r2SCAN predicts that Nb3B4 [Immm] has a density of states N(E) averaged over approximately E_F ± 0.2 eV of 0.283 states/eV per atom.
PET-MAD-S 1.6 (machine-learned potential) gives In2AlGaTe4 [I-42m] an average volume per atom of 31.5 Å3/atom.
PBEsol gives magnesium rhodium fluoride (MgRhF₆) [#148] an average volume per atom of 12.6 Å3/atom.
HSE06 gives Lu2HfN3 [P-3m1] a density of states N(E) averaged over approximately E_F ± 0.4 eV of 0.145 states/eV per atom.
PBEsol predicts that Sr₂MgAg intermetallic [#160] has a lowest zone-center optical phonon frequency (negative if imaginary) of 68.33 cm-1, an e-ph resistivity at 300 K (I ∥ ab) of 18.75 μΩ·cm, a ρ_ph(300 K) along c of 23.81 μΩ·cm, an EPC constant λ of 0.282 and a conduction-electron mean free path at 300 K of 9.090 nm.
r2SCAN gives MgCN₂ [#194] (+0.75% shear strain between [1-100] and [11-20]) (remark: doubtful) a c-axis lattice thermal conductivity at 300 K of 20.94 W/m-K.
PBEsol predicts that strontium zinc tin silicide (SrZn₂SnSi) [#107] has a lowest zone-center optical phonon frequency (negative if imaginary) of -54.61 cm-1.
HISS predicts that Y₂Cu₂Sn intermetallic [#65] has a density of states N(E) averaged over approximately E_F ± 0.2 eV of 0.525 states/eV per atom.
HSE06+D3(BJ) gives VNIBr3 [P-1] (on the lattice of VNICl3) a calculated bandgap of 2.06 eV.
r²SCAN-L gives Sc₄InGeC₂ [#187] a density of states N(E) averaged over approximately E_F ± 0.2 eV of 0.355 states/eV per atom.
PBEsol gives rubidium thallium barium bromide (RbTlBa₂Br₆) [#146] (on the lattice of KTlBa2Br6) (remark: without LO-TO splitting) a top zone-centre optical mode of 135 cm-1.
PBEsol predicts that PbHOBr [#186] has an enthalpy of formation of -1.10 eV/atom.
PBEsol predicts that ordered Sn₀.₁Ge₀.₃Si₀.₆ [#160] (-1.2% biaxial strain in the (0001) plane) has an average volume per atom of 21.7 Å3/atom.
r²SCAN0 predicts that zirconium tin platinum sulfide (Zr₂SnPtS₈) [#156] has a calculated bandgap of 2.17 eV.
HSEsol gives MgRhPtAl [F-43m] a density of states N(E) averaged over approximately E_F ± 0.2 eV of 0.309 states/eV per atom and a mean carrier speed at the Fermi energy of 6.021 10⁵ m/s.
PET-OMAD-S (machine-learned potential) predicts that ordered Mg₀.₇₅Zn₀.₂₅Se₀.₂₅Te₀.₇₅ [#160] (remark: without LO-TO splitting) has a top zone-centre optical mode of 298 cm-1.
As measured, LaAlGe (I41md) has a band gap of 0 eV (body-centred tetragonal, LaPtSi type, metallic, no gap). HSE06 predicts that lanthanum aluminum germanide (LaAlGe) [#109] has a calculated bandgap of 0.00 eV.
PBEsol+SOC predicts that Fe₂Ni₃Au intermetallic [#123] has a total magnetic moment per atom of 1.17 μB/atom.
r2SCAN gives RaMg₂SeS₂ [#71] a maximum phonon frequency at Γ (simulation cell) of 317.5 cm-1 and a mixing enthalpy with respect to Immm RaMg₂S₃ and Immm RaMg₂Se₃ of -4.199 meV per atom.
r²SCAN0 predicts that Al5P3AsSb [R3m] has a calculated bandgap of 1.51 eV.
r2SCAN predicts that MgScIrPt [P4mm] has a density of states N(E) averaged over approximately E_F ± 0.2 eV of 0.259 states/eV per atom, a free-carrier plasma energy averaged over all directions of 3.387 eV, a bare in-plane plasma frequency ω_p,ab of 3.081 eV, an intraband plasma energy for polarisation parallel to the c axis of 3.929 eV, a direction-averaged resistivity scaling figure of merit (ρ_0λ) of 28.49 10⁻¹⁶ Ω m² and a resistivity–mean free path product in the basal plane of 35.31 10⁻¹⁶ Ω m².
PBEsol predicts that TiFeCoGa intermetallic [#216] has a lowest zone-center optical phonon frequency (negative if imaginary) of 245.9 cm-1.
MS1 predicts that YNi₄Ga intermetallic [#65] (on the lattice of YNi4Si) has a density of states N(E) averaged over approximately E_F ± 0.2 eV of 0.520 states/eV per atom.
vdW-DF2 gives K₂HgSiSe₄ [#121] (+2.4% uniaxial strain along [001], other dimensions held) a calculated bandgap of 1.08 eV.